Calculated properties

Q: What does HSE06@PBE give for zincblende GeC in F-43m?
A: The theoretical direct gap Eg,dir is 4.269 eV.

Q: What does revPBE give for SiO2 in I4_1/amd (+3% biaxial strain parallel to (100))?
A: The theoretical direct gap Eg,dir is 5.596 eV.
Experimentally, unstrained SiO2 (P42/mnm) has an optical gap of 8.75 eV (single crystal, 290 K, optical absorption threshold).

Task: estimate the DFT-PBEsol result for SnGeSi2O8 in Pmmm (+0.8% uniaxial deformation along [010]).
Answer: theoretical direct gap Eg,dir 2.248 eV

Task: estimate the DFT-HSE06 result for a 2D sheet of GaSe.
Answer: theoretical direct gap Eg,dir 2.918 eV

Task: estimate the HSE06@PBE result for a 2D sheet of InYSe2Cl2 (in the YInTe2Cl2 lattice).
Answer: theoretical direct gap Eg,dir 3.266 eV

Q: What does r2SCAN+rVV10 give for Cu2O in Pn-3m (+4.5% shear strain between [001] and [110])?
A: The theoretical direct gap Eg,dir is 0.771 eV.
Measurements on unstrained Cu2O (cuprite, Pn-3m) find a band gap of 2.1 eV.

Task: estimate the HSE06@PBE result for YAlO3 in P3m1.
Answer: theoretical direct gap Eg,dir 4.813 eV

Q: What does PBEsol0 give for B4P2AsSb in Pmm2 (ε = +2% along [001], all other strain components zero)?
A: The theoretical direct gap Eg,dir is 2.208 eV.

Task: estimate the PBE0@PBE result for Ge2STe in Cm (-2.25% biaxial strain parallel to (100)) (remark: doubtful: the step to a band edge, which was taken from another method's bands, may not hold here).
Answer: theoretical direct gap Eg,dir 1.125 eV

Task: estimate the DFT (LDA) result for HfSiC2 in R3m (sheared by +3.38% between the [11-20] and [1-100] axes).
Answer: theoretical direct gap Eg,dir 1.104 eV

Task: estimate the DFT-PBE result for Li4AgF5 in R-3m (+2% biaxial strain in the (0001) plane).
Answer: theoretical direct gap Eg,dir 2.385 eV

Q: What does DFT-PBEsol give for ZrHfS4 in P-4m2?
A: The theoretical direct gap Eg,dir is 0.756 eV.

Task: estimate the HSE06@PBE result for SrLi4Se2Br2 in P4/mmm (ε = +1.5% along [110], all other strain components zero).
Answer: theoretical direct gap Eg,dir 3.640 eV

Task: estimate the PBE0@PBE result for BaSrHfZrO6 in P4/nmm (+3% shear strain between [001] and [110]).
Answer: theoretical direct gap Eg,dir 5.857 eV

Task: estimate the DFT-HSE06 result for cubic CsPbF3 in Pm-3m (+0.75% uniaxial strain along [001]).
Answer: theoretical direct gap Eg,dir 3.701 eV

Q: What does DFT-HSE06 give for ZnHg2PbTe4 in Pmm2 (+1% biaxial strain parallel to (001), zero out-of-plane strain)?
A: The theoretical direct gap Eg,dir is 1.250 eV.

Task: estimate the GW (G0W0@PBE) result for tetragonal ZrOS (+1.5% biaxial strain parallel to (001)).
Answer: theoretical direct gap Eg,dir 1.761 eV

Task: estimate the GW (G0W0@LDA) result for TiCaO3 in Pm-3m (in the SrTiO3 lattice).
Answer: theoretical direct gap Eg,dir 3.852 eV
As measured, unstrained TiCaO3 (orthorhombic perovskite, Pnma) has a smallest direct gap of 3.5 eV (Gamma-Gamma, approximate).

Task: estimate the DFT-r2SCAN result for LaTeCl in P4/nmm (-3.6% uniaxial deformation along [110]).
Answer: theoretical direct gap Eg,dir 0.907 eV

Task: estimate the revTPSS result for Ga3InSe2S2 in P3m1 (at 3 GPa).
Answer: theoretical direct gap Eg,dir 1.218 eV

Q: What does DFT (LDA) give for TaAgO3 in Pm-3m?
A: The theoretical direct gap Eg,dir is 2.059 eV.

Task: estimate the DFT-PBE result for Sn3SiO8 in P2 (on the lattice of Sn3GeO8).
Answer: theoretical direct gap Eg,dir 1.287 eV

Q: What does DFT-HSE06 give for AlGaIn4P6 in Cm (ε = +3% along [100], all other strain components zero)?
A: The theoretical direct gap Eg,dir is 1.695 eV.

Task: estimate the PBE0@PBE result for Zn5Mg3O8 in Pm (sheared by +2.25% between the [001] and [010] axes).
Answer: theoretical direct gap Eg,dir 4.004 eV

Q: What does optB88-vdW give for CdZnSeTe in R3m (-3.6% biaxial strain in the (10-10) plane)?
A: The theoretical direct gap Eg,dir is 0.496 eV.

Q: What does DFT-HSE06 give for TiHfMn2O6 in R3?
A: The theoretical direct gap Eg,dir is 3.483 eV and the maximum local spin moment is 4.549 Bohr magnetons.

Q: What does HSE06@PBE give for SiGe in Pm (+1.6% uniaxial strain along [010], other dimensions held)?
A: The theoretical direct gap Eg,dir is 0.694 eV.

Q: What does DFT-HSE06 give for Sn2Ge3Te5 in C2/m?
A: The theoretical direct gap Eg,dir is 0.421 eV.

Task: estimate the PW91 result for Pb4S3Se in R-3m (sheared by +4.5% between the [1-100] and [0001] axes).
Answer: theoretical direct gap Eg,dir 0.322 eV

Q: What does PBE0@PBE give for Sr2MgWO6 in I4/m (-1.2% biaxial strain in the (001) plane)?
A: The theoretical direct gap Eg,dir is 5.515 eV.
As measured, unstrained Sr2MgWO6 (I4/m) has an optical gap of 3.6 eV (at room temperature, from the onset of optical absorption).

Q: What does DFT-HSE06 give for Al4PAs2Sb in Pm?
A: The theoretical direct gap Eg,dir is 1.425 eV.

Task: estimate the DFT-HSE06 result for Zr2BaSrO6 in P4/mmm.
Answer: theoretical direct gap Eg,dir 5.094 eV